| formula | symmetry | functional | remark | highest zone-center phonon frequency [cm-1] | measured |
|---|---|---|---|---|---|
| SrTa2O3(PO4)2 | R-3m | r²SCAN | has imaginary modes; without LO-TO splitting | 1203 | - |
| BaIr₂P₂ | No. 139 | r²SCAN | without LO-TO splitting | 433 | - |
| Ba₈SrSb₆ | No. 148 | r2SCAN+rVV10 | without LO-TO splitting | 119 | - |
| Zr₂N₂Se | No. 194 | r²SCAN | without LO-TO splitting | 646 | - |
| Ca₃ZnMnO₆ | No. 167 | r2SCAN+U | without LO-TO splitting | 667 | - |
| K2B6H6 | Fm-3m | r²SCAN | without LO-TO splitting | 2581 | - |
| BaCu₃Ti₄O₁₂ | No. 204 | r²SCAN | has imaginary modes; without LO-TO splitting | 686 | - |
| Li2FeF5 | C2/c | r2SCAN+U | without LO-TO splitting | 569 | - |
| strontium nitride iodide (Sr₂NI) | No. 166 | r2SCAN+rVV10 | without LO-TO splitting | 359 | - |
| CoMn₂O₆ | No. 12 | r2SCAN+U+rVV10 | without LO-TO splitting | 659 | - |
| PuBr3-type neodymium tribromide | - | r2SCAN+rVV10 | without LO-TO splitting | 172 | - |
| Na₂U₂SiO₈F₂ | No. 141 | r²SCAN | without LO-TO splitting | 1057 | - |
| half-Heusler TbNiSb | - | r²SCAN | without LO-TO splitting | 172 | - |
| SrIn₃ | No. 194 | r²SCAN | without LO-TO splitting | 142 | - |
| O3-type sodium chromium oxide | - | r2SCAN+U | without LO-TO splitting | 571 | - |
| Pr₃Si₂S₈Br | No. 15 | r²SCAN | without LO-TO splitting | 570 | - |
| MgV₂O₅ | No. 63 | r2SCAN+U | without LO-TO splitting | 1023 | highest zone-centre phonon = 1002 cm⁻¹ (Raman scattering) |
| Fe₆Si₂B | No. 189 | r²SCAN | without LO-TO splitting | 613 | - |
| monoclinic wolframite-type CuWO4 | P2/c | PBEsol+U | without LO-TO splitting | 907 | CuWO4 (P-1): highest zone-centre phonon = 905.9 cm⁻¹ (single crystal, Raman scattering) |
| Sr₅Ta₄O₁₅ | No. 165 | r²SCAN | without LO-TO splitting | 876 | - |
| LaYSe3 | Pmmn | r2SCAN+rVV10 | has imaginary modes; without LO-TO splitting | 208 | - |
| Ba₂Mn₂Sb₂O | No. 194 | r2SCAN+rVV10 | without LO-TO splitting | 598 | - |
| cobaltous iodate (Co(IO₃)₂) | No. 4 | r²SCAN | without LO-TO splitting | 790 | - |
| Ba₂CuGaS₄ | No. 11 | r²SCAN | without LO-TO splitting | 377 | - |
| AcTiAsO₂ | No. 63 | r²SCAN | without LO-TO splitting | 634 | - |
| Mn₂CoSb | No. 44 | r²SCAN | without LO-TO splitting | 240 | - |
| CaMoSbO₆ | No. 15 | r2SCAN+U | without LO-TO splitting | 710 | - |
| ScIr₃B₄ | No. 176 | r²SCAN | without LO-TO splitting | 1012 | - |
| RbTlH₂Cl₄ | No. 97 | r2SCAN+rVV10 | has imaginary modes; without LO-TO splitting | 855 | - |
| Ca(NH₃)(H₅BN)₂ | No. 14 | r2SCAN+rVV10 | without LO-TO splitting | 3544 | - |
| Li₆BeZrF₁₂ | No. 141 | r²SCAN | has imaginary modes; without LO-TO splitting | 848 | - |
| Cu₂ZnO₄ | No. 160 | r²SCAN | without LO-TO splitting | 648 | - |